Simulation summary

We ran LDA on pyrite-type SiN2 (remark: doubtful) and found that its electron effective mass is 0.52 mₑ. When Sc2Pd4ZnIn (space group R-3m) (-0.75% biaxial strain in the (11-20) plane) is calculated with PBEsol, the volume per atom is 16.1 Å3/atom. We ran PBEsol on BaLaMn2S5 (space group P4/mmm) (+0.75% biaxial strain in the (001) plane) and found that its average in-plane stress (σ_xx + σ_yy)/2 (tensile > 0) is 1.196 GPa. We ran PBEsol on TaMo2W3Al2 (space group C2) and found that its DOS within ~0.2 eV of E_F is 0.301 states/eV per atom. We ran PBEsol on Fe2PtAu3Ir2 (space group Pmmm) (-0.8% biaxial strain in the (010) plane) and found that its distance from gold to the furthest atom in its first coordination sphere is 2.787 Å and its ε_⊥ (normal to the (010) plane) is 1.036 %. Experiment gives Pb2P2O7 (P-1) a volume of 13.86 Å³/atom (diffraction). We ran PBEsol on Pb2P2O7 (lead(II) pyrophosphate) (space group C2/m) and found that its volume per atom is 15.0 Å3/atom. When Fe5Ni6Al (space group Immm) (-0.75% uniaxial strain along [001]) is calculated with PBEsol+DMFT, the calculated band-gap energy is 0.00 eV. We ran optB88-vdW on TaW2Al5 (space group P4/mmm) and found that its DOS within ~0.2 eV of E_F is 0.699 states/eV per atom.